Simulation summary

Task: estimate the PBEsol result for tetragonal EuPtGe<sub>3</sub> in I4mm.
Answer: net magnetic moment μ 1.36 Bohr magnetons per atom
Experiment gives it a saturation moment per atom of 1.3 μB (BaNiSn3-type tetragonal, single crystal, in a saturating field, 1.85 K, magnetisation).

Q: What does MS-B86bl give for rhombohedral GeSi<sub>3</sub>C<sub>3</sub> in R3m (pressurized to 2.5 GPa)?
A: The calculated electronic band gap is 0.00 eV.

Q: What does PBEsol+DMFT give for tetragonal Fe<sub>2</sub>AuPdNi<sub>4</sub> in P4/mmm?
A: The long-time d-shell moment in the paramagnet (maximum over sites) is 2.724 μ_B and the maximum short-time (τ = 0) d-shell moment is 2.878 μ_B.

Q: What does HSE06 give for ordered MgTe0.25Se0.25S2.5 in P-1 (at 1 GPa)?
A: The D(E) averaged from about 0.4 eV below to about 0.4 eV above E<sub>F</sub> is 0.139 states/eV per atom.

Q: What does MS-B86bl give for trigonal SnTaMoS<sub>6</sub> in P3m1 (pressurized to 3 GPa)?
A: The D(E) averaged from about 0.2 eV below to about 0.2 eV above E<sub>F</sub> is 0.319 states/eV per atom.

Task: estimate the PBEsol result for hexagonal Zr<sub>6</sub>PdSe<sub>2</sub> in P-62m (remark: without LO-TO splitting).
Answer: ω<sub>max</sub>(Γ) 234 cm⁻¹

Q: What does r²SCAN+D3(BJ) give for monoclinic ordered NiSe<sub>1.5</sub>S<sub>0.5</sub> in C2/m ((010)-plane biaxial strain: +1.5%, cell clamped out of plane)?
A: The D(E) averaged from about 0.4 eV below to about 0.4 eV above E<sub>F</sub> is 0.448 states/eV per atom, the E<sub>strained</sub> − E<sub>unstrained</sub> is 3.302 meV/atom and the average in-plane stress (tensile positive) is 2.140 GPa.

Task: estimate the HSE06 result for rhombohedral BiOF in R-3m (pressurized to 9 GPa).
Answer: cell volume per atom 14.3 Å^3/atom
In experiments on BiOF (P4/nmm) at ambient pressure, the volume is 14.66 Å³/atom (diffraction).

Q: What does HSE06 give for monoclinic TaNiPt in C2/m (remark: doubtful: the average over energy may be far from the value at the Fermi level itself, and can even change the other way)?
A: The D(E) averaged from about 0.4 eV below to about 0.4 eV above E<sub>F</sub> is 0.291 states/eV per atom.

Task: estimate the r2SCAN result for orthorhombic TaV<sub>2</sub>C<sub>2</sub> in Cmc2<sub>1</sub>.
Answer: D(E) averaged from about 0.2 eV below to about 0.2 eV above E<sub>F</sub> 0.422 states/eV per atom

Q: What does HSEsol give for orthorhombic Ca<sub>2</sub>SnSe<sub>4</sub> in Cmmm?
A: The calculated smallest valence-to-conduction band gap at the same k-point is 1.129 eV and the median energy of optical transitions is 5.871 eV.

Q: What does r2SCAN give for Ba2MnP2O8 in C2/m (+1.6% biaxial strain in the (001) plane, other dimensions held)?
A: The maximum spin magnetic moment on a single atom is 4.320 μ_B, the E<sub>strained</sub> − E<sub>unstrained</sub> is 4.383 meV/atom and the average in-plane stress (tensile positive) is 2.558 GPa.

Q: What does PET-MAD-S 1.6 (machine-learned potential) give for monoclinic HfTi<sub>2</sub>Zn<sub>2</sub>Al<sub>2</sub> in C2/m?
A: The cell volume per atom is 16.2 Å^3/atom.

Q: What does LDA give for rhombohedral W<sub>2</sub>CoCuAl<sub>4</sub> in R-3m?
A: The D(E) averaged from about 0.2 eV below to about 0.2 eV above E<sub>F</sub> is 0.708 states/eV per atom.

Q: What does HSE06+D3(BJ) give for SO3 in P-421c?
A: The calculated smallest valence-to-conduction band gap at the same k-point is 7.590 eV.

Task: estimate the PBEsol result for orthorhombic YTiNi in Pnma.
Answer: Θ<sub>D</sub> (elastic) 261.6 K

Q: What does r2SCAN give for orthorhombic MnAsSiO in Pmma (remark: not the ground state; doubtful: it relaxed to a cell whose proportions differ from the given one's by over 8%)?
A: The net magnetic moment μ is 1.06 Bohr magnetons per atom.

Task: estimate the MACE-MPA-0 (machine-learned potential) result for trigonal SrAg<sub>2</sub>Te<sub>2</sub> in P-3m1.
Answer: heat of formation -0.76 eV atom⁻¹

Q: What does LAK give for Cr<sub>2</sub>GaC MAX phase?
A: The calculated electronic band gap is 0.00 eV.
In experiments on Cr2GaC (P63/mmc), the band gap is 0 eV (Cr2AlC type, a metal, no gap).

Q: What does r2SCAN give for tetragonal SrPd<sub>2</sub>SnP in I4mm (biaxially strained by +2.4% in the (001) plane)?
A: The relative change in the (001) interplanar spacing is -2.680 %.

Task: estimate the revTPSS result for tetragonal CrPt<sub>6</sub>Mn in P4/mmm.
Answer: calculated electronic band gap 0.00 eV

Q: What does AK13 give for cubic PbO in Pm-3m?
A: The calculated electronic band gap is 0.00 eV.
Experimentally, PbO (tetragonal alpha-PbO (litharge), P4/nmm) has a band gap of 1.8 eV (single crystal, reflectivity).

Task: estimate the v2-sregTM result for tetragonal Zr<sub>2</sub>Nb<sub>2</sub>AlGa in P4/nmm.
Answer: calculated electronic band gap 0.00 eV

Task: estimate the MACE-MPA-0+D3(BJ) (machine-learned potential) result for ZnIn2GeO6 in R3.
Answer: heat of formation -1.77 eV atom⁻¹

Q: What does r²SCAN-L give for tetragonal TaTi<sub>5</sub>Pt<sub>2</sub> in P-4m2 (remark: doubtful: it includes the strain energy of another functional's geometry)?
A: The heat of formation is -0.58 eV atom⁻¹.

Q: What does HSE06 give for orthorhombic Ca<sub>3</sub>PbSe<sub>4</sub> in Imma?
A: The energy difference ΔE with respect to the P4/mmm ordered configuration is 0.268 meV/atom.

Task: estimate the WC result for Ti3MoGa2 in Cmmm.
Answer: cell volume per atom 15.4 Å^3/atom

Q: What does HISS give for Ni5GeAs in P4/mmm?
A: The cell volume per atom is 11.6 Å^3/atom.

Q: What does HSE06 give for monoclinic Zr<sub>2</sub>CoSb in P2<sub>1</sub>/m (remark: without LO-TO splitting)?
A: The ω<sub>max</sub>(Γ) is 232 cm⁻¹.

Q: What does MACE-MPA-0 (machine-learned potential) give for tetragonal Y<sub>6</sub>Cu<sub>4</sub>AgAu in I4/mmm?
A: The heat of formation is -0.36 eV atom⁻¹.

Q: What does PBEsol give for orthorhombic Na<sub>2</sub>TlInBr<sub>4</sub> in Imma?
A: The crystal density is 4.664 g cm⁻³, the average nearest-neighbor distance ⟨d<sub>NN</sub>⟩ is 3.063 angstrom, the unit cell dimension a is 8.831 angstrom, the unit-cell parameter b is 8.839 angstrom and the cell parameter along the c axis is 12.49 angstrom.

Q: What does HSE06 give for trigonal Hg<sub>5</sub>ZnSe<sub>5</sub>Te in P3 (using the Cd<sub>5</sub>ZnSe<sub>5</sub>Te cell parameters)?
A: The calculated electronic band gap is 0.20 eV.